First-principles data

Formula  Symmetry  System  Theory  Remark  Result  measured
WC-type niobium nitride(11-20) surface  P-6m2  thickness t = 8.7 Å  LDA  -  computed VBM–CBM gap 0.0 eV  bulk NbN (Fm-3m): band gap 0 eV (a metal, no gap)
TaNbC  P3m1  hafnium-on-niobium substitution (Hf(Nb)), x_Hf = 16.7%  PBE  -  density of states within about 0.4 eV of the Fermi energy 0.419 states/eV per atom  -
MgZnO2  P3m1  (11-20) surface, 9.8 Å film  PBEsol  -  mean nearest-neighbor separation 1.929 Å; extent of the slab's atomic coordinates along the surface normal 8.233 Å; shortest interatomic distance d_min 1.869 Å  -
theta-tantalum nitride  -  -  PBE  -  lattice constant a 2.950 Å; unit cell dimension c 2.898 Å  a = 2.94, c = 2.89 Å (single crystal, single-crystal XRD)
aluminum nitride (AlN)  F-43m  neutral nitrogen monovacancy (V(N)), 32-atom supercell, Al-rich conditions  PBEsol  doubtful  E_form 2.9 eV  -
In2SeS  Cm  -  PBE+D3(BJ)  -  volume per atom 24 Å³/atom  -
PtAgCuIn  Pmmm  -  r2SCAN  -  density of states within about 0.4 eV of the Fermi energy 0.340 states/eV per atom  -
NbSiC2  R3m  (11-20) surface, 6.4 Å film  PBE  -  E_vac − E_CBM 4.0 eV  -
CuPt-type Ga2AsSb(11-20) surface  -  thickness t = 6.4 Å  r2SCAN  doubtful: it includes the strain energy of another functional's geometry  surface energy γ 0.6 J/m2  -
YScSi2O7  C2  neutral oxygen monovacancy (V(O)) (site 3 of 4), 33-atom simulation cell, with respect to the elemental phases  LDA  -  E_form 6.1 eV  -
Ta2NbN3  P-6m2  oxygen-on-nitrogen substitution (O(N)) (next to 3 Nb and 3 Ta), 1 out of 12  PBE  -  density of states within about 0.4 eV of the Fermi energy 0.110 states/eV per atom  -
Au3CuSn4  C2/m  -  PET-MAD-S 1.6 (machine-learned potential)  -  frequency of the lowest Γ-point optical mode (negative values denote imaginary frequencies) 38.68 cm^-1  -
Zr2TiSnO8  I-4m2  -  rigid-ion Morse (force field)  -  maximum phonon frequency at Γ (simulation cell) 988.1 cm^-1  -
alpha-cristobalite silica  -  -  PBEsol  -  lattice constant a 5.031 Å; unit cell dimension c 7.015 Å; density ρ 2.247 g/cm³; mean nearest-neighbor separation 1.619 Å; average distance between Si and its 4 nearest neighbours 1.619 Å  a = 4.973, c = 6.926 Å (α-cristobalite), density 2.26 g/cm³ (cristobalite, X-ray density, phase in fly ash sintered at 1200 C, X-ray diffraction)
InGa5N6  Pm  neutral gallium monovacancy (V(Ga)) (site 2 of 5), periodic cell with 24 atoms  r2SCAN+D4  -  net μ_spin per cell 3 μB; largest on-site spin moment 0.527 μB  -
InSn(110) surface  P4/mmm  thickness t = 9.4 Å  LDA  -  work function Φ 4.2 eV  -